Calculations on monoclinic Mg2Cd3HgTe6 [Cm] (under biaxial strain of +3% in the (100) plane) with HSE06@PBE yield a calculated band gap of 1.3 eV.
With GW (G0W0@PBE), we obtain for cubic BSb [F-43m] a calculated band gap of 1.1 eV.
Calculations on tetragonal LaTaO4 [P-4m2] with GGA-PBE yield a calculated band gap of 2.1 eV.
With GGA-PBE, we obtain for trigonal MnWSb2 [P-3m1] a calculated band gap of 0.0 eV.
Calculations on tetragonal NaLaHf2O6 [P4/mmm] with LAK yield a calculated band gap of 4.4 eV.
Calculations on rhombohedral KBe2BO3F2 [R32] (under 20 GPa pressure) with LDA yield a calculated band gap of 8.1 eV. Measurements on KBe2BO3F2 (R32) at ambient pressure find an optical gap of 8.43 eV (UV absorption edge).
Calculations on HfZr2SnO8 [Amm2] (+6.75% shear strain between [001] and [100]) with GGA-PBE yield a calculated band gap of 3.0 eV.
Calculations on tetragonal B2AsSb [P-4m2] (under biaxial strain of +1% in the (001) plane) with HSE06 yield a calculated band gap of 1.4 eV.
Calculations on rhombohedral LiNbO3 [R3c] (under 1.5 GPa pressure) with HSE06@PBE yield a calculated band gap of 5.5 eV. As measured, LiNbO3 (trigonal, R3c) at ambient pressure has a band gap of 4.2 eV (single crystal).
Calculations on Cs2AgSbCl6 [P4/mmm] (at 6 GPa) with r²SCAN yield a calculated band gap of 0.0 eV.
Calculations on α-LiAlO2 [R-3m] (+2.4% uniaxial strain along [1-100], other dimensions held) with HSE06@PBE yield a calculated band gap of 7.6 eV.
Calculations on a sheet of Cd2SSe with GGA-PBE yield a calculated band gap of 0.3 eV.